Computed values

monoclinic Fe2Nb4O13 [C2/m] was studied in HSE06 hybrid DFT, where its calculated smallest valence-to-conduction band separation at the same k-point equals 3.87 eV. tetragonal MgZnSi2As4 [I-4] was studied in HSE06 hybrid DFT, where its calculated smallest valence-to-conduction band separation at the same k-point equals 1.82 eV and its calculated density equals 4.10 g/cm^3. Mn2Si3O8 [P2221] was studied in HSE06 hybrid DFT, where its calculated smallest valence-to-conduction band separation at the same k-point equals 2.64 eV. trigonal AgGeIO6 [P312] was studied in HSE06 hybrid DFT, where its calculated smallest valence-to-conduction band separation at the same k-point equals 2.44 eV and its calculated band gap with SOC equals 1.69 eV. Within r2SCAN+rVV10, monoclinic (BF3)(PF3) [P2_1] is found to have a calculated smallest valence-to-conduction band separation at the same k-point of 6.02 eV. wurtzite InP [P63mc] was studied in HSE06 hybrid DFT, where its calculated smallest valence-to-conduction band separation at the same k-point equals 1.48 eV and its calculated band gap with SOC equals 1.45 eV. As measured, InP (P63mc) has a band gap of 1.42 eV (nanostructure, 300 K, photoluminescence). Within HSE06 hybrid DFT, orthorhombic K2LiSb3O9 [Pnn2] is found to have a calculated smallest valence-to-conduction band separation at the same k-point of 4.14 eV and a calculated density of 4.63 g/cm^3. triclinic (C2H5ON)(As4O6) [P-1] was studied in HSE06+D3, where its calculated smallest valence-to-conduction band separation at the same k-point equals 5.06 eV, its calculated density equals 2.98 g/cm^3 and its decomposition energy (negative if stable) equals 107 meV per atom.